Computed values

formula & symmetry & theory & remark & result & experimental value \\
\hline
Hg$_3$FeSe$_4$ & R3m, no. 160 & r2SCAN meta-GGA & - & largest atomic moment 3.35 μB; magnetisation 0.00 T; size of the spin polarisation at Fermi level 0.0 % & - \\
half-Heusler TiRhSn & - & GGA-PBE & - & largest atomic moment 0.34 μB; magnetisation 0.11 T; size of the spin polarisation at Fermi level 18 %; lead of parallel spins over the best other order 2 meV per magnetic atom & - \\
Fe$_3$Co$_5$ & P$\bar{4}$m2, no. 115 & r2SCAN+rVV10 & - & largest atomic moment 2.89 μB; magnetisation 2.34 T; size of the spin polarisation at Fermi level 64 %; lead of parallel spins over the best other order 171 meV per magnetic atom & - \\
CeGa$_2$ & Fd$\bar{3}$m, no. 227 & GGA-PBE & - & largest atomic moment 0.79 μB; magnetisation 0.18 T; size of the spin polarisation at Fermi level 69 %; lead of parallel spins over the best other order 12 meV per magnetic atom & CeGa2 (P6/mmm): saturation moment per atom 0.4667 μB \\
CoFe$_4$GaO$_8$ & R3m, no. 160 & r2SCAN+U & - & largest atomic moment 4.00 μB; magnetisation 0.62 T; lead of parallel spins over the best other order -83 meV per magnetic atom & - \\
Mn$_2$Fe$_2$SiP & P2$_1$/m, no. 11 & r2SCAN meta-GGA & the magnetic order is undecided & largest atomic moment 3.27 μB; magnetisation 1.48 T; size of the spin polarisation at Fermi level 44 %; lead of parallel spins over the best other order 2 meV per magnetic atom & - \\
Na$_4$MnOF$_4$ & P4/nmm, no. 129 & r2SCAN+U & - & largest atomic moment 4.22 μB; magnetisation 0.00 T; lead of parallel spins over the best other order -40 meV per magnetic atom & - \\
Mn6RhGa & P4/mmm & r2SCAN meta-GGA & - & largest atomic moment 3.83 μB; magnetisation 0.79 T; size of the spin polarisation at Fermi level 9 %; lead of parallel spins over the best other order -247 meV per magnetic atom & - \\
Ni$_3$IrH & Pm$\bar{3}$m, no. 221 & r2SCAN meta-GGA & - & largest atomic moment 0.47 μB; magnetisation 0.43 T; size of the spin polarisation at Fermi level 43 %; lead of parallel spins over the best other order 11 meV per magnetic atom & - \\
Ca$_4$CoO$_5$ & R$\bar{3}$m, no. 166 & r2SCAN+rVV10 & - & largest atomic moment 2.59 μB; magnetisation 0.00 T; lead of parallel spins over the best other order -15 meV per magnetic atom & - \\
TcCo$_2$RhP$_2$ & Pmn2$_1$, no. 31 & r2SCAN+rVV10 & - & largest atomic moment 1.08 μB; magnetisation 0.49 T; size of the spin polarisation at Fermi level 23 %; lead of parallel spins over the best other order 11.1 meV per magnetic atom & - \\
GdSeF & P4/nmm, no. 129 & r2SCAN meta-GGA & - & largest atomic moment 6.93 μB; magnetisation 1.49 T; lead of parallel spins over the best other order 1 meV per magnetic atom & - \\